CeTm2O4 [R-3m] was studied in r2SCAN+U, where its volume equals 14 Å³/atom. hexagonal CrSi2 was studied in DFT-r2SCAN, where its volume equals 12 Å³/atom. Measurements on it find a volume of 12.02 Å³/atom (diffraction). MoGaTe2 [No. 2] was studied in r2SCAN+rVV10, where its volume equals 30 Å³/atom. Sb3Te7 [P-3m1] was studied in r2SCAN+rVV10, where its net magnetic moment equals 0.0 μB/atom. Within DFT-r2SCAN, ordered Mg0.6Cd0.4O [No. 11] (spin-unpolarized) is found to have a calculated least direct gap of 0.60 eV. Within DFT-r2SCAN, Mn6Cr2Nb3Zr [No. 8] is found to have a bulk modulus of 106 GPa. Mn3Sc2Si [No. 194] was studied in DFT-r2SCAN, where its largest atomic moment equals 3.20 μB, its magnetisation equals 0.34 T, its size of the spin polarisation at Fermi level equals 8 % and its lead of parallel spins over the best other order equals -71 meV per magnetic atom. Ir3Mn2ScSi3 [No. 62] was studied in DFT-r2SCAN, where its calculated band gap equals 0.0 eV.